Computed values

When rutile SnO2 in P42/mnm is calculated with AM05, the stiffness matrix element C33 is 403 GPa, the stiffness matrix element C44 is 90.0 GPa and the stiffness matrix element C66 is 189 GPa. As measured, it has a C33 of 449.6 GPa (single crystal), a C44 of 103.7 GPa (single crystal) and a C66 of 207 GPa (single crystal, ultrasonic pulse superposition). We ran PBE on chalcopyrite silver gallium selenide and found that its stiffness matrix element C33 is 61.1 GPa, its stiffness matrix element C44 is 23.0 GPa and its stiffness matrix element C66 is 26.2 GPa. When it is measured, the C33 is 70.7 GPa (inelastic neutron scattering), the C44 is 21.2 GPa (inelastic neutron scattering) and the C66 is 24.7 GPa (inelastic neutron scattering). We ran PBEsol on olivine-type beryllium aluminate and found that its stiffness matrix element C33 is 498 GPa, its stiffness matrix element C44 is 139 GPa and its stiffness matrix element C66 is 139 GPa. We ran revTPSS on cubic potassium tantalate and found that its stiffness matrix element C33 is 448 GPa, its stiffness matrix element C44 is 100 GPa and its stiffness matrix element C66 is 100 GPa. Measurements on it find a C44 of 109 GPa (at room temperature). When NaCrSi2O6 in C2/c is calculated with BLYP, the stiffness matrix element C33 is 268 GPa, the stiffness matrix element C44 is 67.5 GPa and the stiffness matrix element C66 is 87.0 GPa. When body-centered cubic sodium is calculated with vdW-DF2, the stiffness matrix element C33 is 9.0 GPa, the stiffness matrix element C44 is 6.1 GPa and the stiffness matrix element C66 is 6.1 GPa. In the lab, it shows a C44 of 4.2 GPa (300 K). We ran r2SCANh on layered LiCoO2 in R-3m and found that its stiffness matrix element C33 is 252 GPa, its stiffness matrix element C44 is 70.5 GPa and its stiffness matrix element C66 is 156 GPa. We ran HSE06 on B2 NiAl in Pm-3m and found that its stiffness matrix element C33 is 234 GPa, its stiffness matrix element C44 is 120 GPa and its stiffness matrix element C66 is 120 GPa. As measured, it has a C44 of 113 GPa (β2 (CsCl type), single crystal, 298 K). We ran optB86b-vdW on LiCAF (LiCAF) and found that its stiffness matrix element C33 is 106 GPa, its stiffness matrix element C44 is 51.7 GPa and its stiffness matrix element C66 is 38.8 GPa. When hcp technetium is calculated with vdW-DF-cx, the stiffness matrix element C33 is 590 GPa, the stiffness matrix element C44 is 138 GPa and the stiffness matrix element C66 is 140 GPa. We ran RPBE on YbAgGe in P-62m and found that its stiffness matrix element C33 is 81.2 GPa, its stiffness matrix element C44 is 42.6 GPa and its stiffness matrix element C66 is 25.6 GPa. In experiments on it, the C33 is 39.7 GPa (ZrNiAl type, single crystal, 4.2 K, ultrasonic phase comparison), the C44 is 34.4 GPa (hexagonal, single crystal, 4.2 K, zero field, ultrasonic phase comparison) and the C66 is 25 GPa (hexagonal, single crystal, 4.2 K, zero field, ultrasonic phase comparison). When NaLiHSiB3O8 in P21/c is calculated with PBEsol, the stiffness matrix element C33 is 124 GPa, the stiffness matrix element C44 is 34.1 GPa and the stiffness matrix element C66 is 29.3 GPa. We ran BEEF-vdW on Ti2CS in P63/mmc and found that its stiffness matrix element C33 is 350 GPa, its stiffness matrix element C44 is 158 GPa and its stiffness matrix element C66 is 116 GPa. When rock-salt ytterbium monosulfide is calculated with PBEsol, the stiffness matrix element C33 is 196 GPa, the stiffness matrix element C44 is 41.2 GPa and the stiffness matrix element C66 is 41.2 GPa. When cobalt(II,III) oxide in Fd-3m is calculated with PBE, the stiffness matrix element C33 is 300 GPa, the stiffness matrix element C44 is 91.8 GPa and the stiffness matrix element C66 is 91.8 GPa. We ran RPBE on CuAl2-type Zr2Ni and found that its stiffness matrix element C33 is 148 GPa, its stiffness matrix element C44 is 21.2 GPa and its stiffness matrix element C66 is 6.5 GPa. Experiment gives it a C33 of 144.8 GPa (single crystal, 293 K), a C44 of 23.99 GPa (single crystal, 293 K) and a C66 of 9.66 GPa (single crystal, 293 K).